Calculated properties

When NbMo2 (space group No. 65) is calculated with HISS, the electronic density of states near the Fermi level (within about 0.2 eV) is 0.403 states/eV per atom. When SrMo2Si2C (space group No. 123) is calculated with DFT (PBEsol), the bulk resistivity at room temperature is 33.5 μΩ cm. We ran hybrid DFT (HSE06) on ZrAl (space group No. 63) (lattice parameters set to ZrSi values) and found that its electronic density of states near the Fermi level (within about 0.2 eV) is 0.517 states/eV per atom. We ran hybrid DFT (HSE06) on Ta2Si (space group P-3m1) (remark: without LO-TO splitting) and found that its maximum zone-center phonon frequency (no LO-TO splitting) is 437 cm-1. We ran DFT (r2SCAN) on AlGa3N3As (space group No. 8) and found that its electronic density of states near the Fermi level (within about 0.4 eV) is 0.052 states/eV per atom, its Γ-point frequency of the computational cell's topmost phonon branch is 603.2 cm-1 and its mixing energy relative to Ga4N3As and Al4N3As in the Cm structure is -5.819 meV atom⁻¹. When Mo2RuAl3 (space group No. 194) is calculated with DFT (r2SCAN), the crystal density is 7.162 g/cm^3, the mean nearest-neighbour distance is 2.516 Å, the lattice constant a is 5.109 Å, the unit-cell parameter c is 7.669 Å and the Mo-site bond length averaged over the 16 nearest neighbours is 2.947 Å. When HfSn4S6Se4 (space group No. 156) is calculated with rVV10, the formation energy from the elements is -0.61 eV atom⁻¹. When SnPbTi2O6 (space group No. 107) is calculated with HSE06+BSE, the ground-state direct-exciton binding energy is 0.419 eV, the lowest dipole-allowed exciton energy is 2.882 eV and the n at 589 nm including e–h interaction is 2.603. We ran hybrid DFT (HSE06) on Ga3BP4 (space group P-4m2) (+0.75% biaxial strain in the (001) plane) and found that its computed smallest valence-to-conduction band gap at the same k-point is 1.369 eV, its strain energy per atom is 1.137 meV atom⁻¹ and its mean in-plane normal stress in the tension-positive convention is 1.341 GPa. We ran mTASK on CaMn2O8 (space group No. 164) (remark: doubtful) and found that its hole effective mass (harmonic mean over directions) is 3.502 m0. We ran MACE-MPA-0 (machine-learned potential) on ZrCo2Sb2 (space group No. 139) (remark: doubtful: it relaxed to a cell whose proportions differ from the given one's by over 8%) and found that its wavenumber of the lowest-lying optical phonon at the Brillouin zone centre (negative if imaginary) is 82.68 cm-1. We ran SevenNet-0 (machine-learned potential) on TiMo2SiC4 (space group No. 156) (remark: doubtful: it relaxed to a cell whose proportions differ from the given one's by over 8%) and found that its mean atomic volume is 12.3 Å3/atom. We ran DFT (PBEsol) on ScTiO (space group No. 129) and found that its electronic density of states near the Fermi level (within about 0.2 eV) is 0.723 states/eV per atom. When SnSi5 (space group P3m1) (+3% biaxial strain in the (0001) plane, other dimensions held) is calculated with mBEEF, the strain energy per atom is 24.98 meV atom⁻¹ and the mean in-plane normal stress in the tension-positive convention is 5.635 GPa. We ran rVV10 on SrHgAsI (space group R-3m) (remark: without LO-TO splitting) and found that its maximum zone-center phonon frequency (no LO-TO splitting) is 156 cm-1. We ran PET-OMat-S (machine-learned potential) on CGe3 (space group No. 115) (remark: without LO-TO splitting) and found that its maximum zone-center phonon frequency (no LO-TO splitting) is 533 cm-1. When Sc6InGaN8 (space group No. 160) is calculated with DFT (PBEsol), the second-order elastic constant C13 is 101.3 GPa, the second-order elastic constant C33 is 414.8 GPa, the second-order elastic constant C44 is 110.5 GPa, the Poisson's ratio (Hill) is 0.245, the aggregate compressional wave velocity VP is 8.495 km/s and the transverse sound velocity vt of the polycrystalline aggregate is 4.937 km/s. We ran hybrid DFT (HSE06) on La2Rh2AlSi (space group No. 99) and found that its formation energy from the elements is -1.05 eV atom⁻¹. We ran DFT (r2SCAN) on Sc2TiZnN (space group No. 123) and found that its mean atomic volume is 15.7 Å3/atom. When MgZnO2 (space group P4/mmm) (1 + 1 superlattice) is calculated with rigid-ion Morse (force field), the mean atomic volume is 9.3 Å3/atom. When ScMo5 (space group No. 12) (biaxial ε∥ = +1.5%, (001) plane) is calculated with DFT (PBEsol), the mean atomic volume is 16.1 Å3/atom. When T2-MgAl2C2 (space group No. 164) is calculated with PET-OMAD-S (machine-learned potential), the G_VRH is 87.45 GPa, the VRH Young's modulus is 216.7 GPa, the second-order elastic constant C11 is 320.6 GPa, the second-order elastic constant C12 is 87.77 GPa, the second-order elastic constant C13 is 52.68 GPa and the second-order elastic constant C33 is 237.6 GPa. We ran rigid-ion Morse (force field) on rock-salt barium oxide (space group No. 225) (under an applied pressure of 0.5 GPa) and found that its mean atomic volume is 20.6 Å3/atom. We ran r2SCAN+SOC on HfSn2Te6 (space group P-3m1) (+1% biaxial strain in the (0001) plane) and found that its electronic density of states near the Fermi level (within about 0.2 eV) is 0.233 states/eV per atom. When GeSi5 (space group No. 119) (-3% strain applied along the [110] axis) is calculated with GFN1-xTB (tight binding), the strain energy per atom is 5.351 meV atom⁻¹ and the uniaxial normal stress (compression negative) is -2.487 GPa. When MnFe2Si (space group Fm-3m) (+0.75% uniaxial strain along [001]) is calculated with DFT (PBEsol), the crystal density is 7.689 g/cm^3, the mean nearest-neighbour distance is 2.390 Å, the shortest Si–X distance (X in the first shell) is 2.390 Å, the longest Si bond length in the first coordination shell is 2.390 Å and the mean strain normal to the load axis is -0.360 %. We ran DFT (PBEsol) on CdHfSb (space group No. 129) and found that its formation energy from the elements is -0.31 eV atom⁻¹. We ran r2SCAN+D3(BJ)-ATM on TiP2S6 (space group No. 146) and found that its hole effective mass (harmonic mean over directions) is 1.236 m0. We ran DFT (r2SCAN) on RbKBr2F2 (space group No. 63) (biaxial ε∥ = +1.5%, (100) plane) and found that its wavenumber of the lowest-lying optical phonon at the Brillouin zone centre (negative if imaginary) is 33.62 cm-1, its average high-frequency dielectric constant is 2.642 and its mean long-wavelength refractive index is 1.625. We ran PET-OMAD-S (machine-learned potential) on Sr6Se3TeS2 (space group C2/m) and found that its compression modulus is 41 GPa. When Ba2Ca2SiGeSe8 (space group No. 6) is calculated with GW (G₀W₀@r2SCAN), the computed band gap is 3.24 eV. When Ga2SeTe2 (space group No. 9) ((010) biaxial strain, ε∥ = -1.5%, ε⊥ = 0) is calculated with hybrid DFT (HSE06), the computed band gap is 1.90 eV. Measurements on unstrained Ga2SeTe2 (defect zincblende, vacancies without long-range order, F-43m) find a band gap of 1.27 eV (optical transmission and reflectance).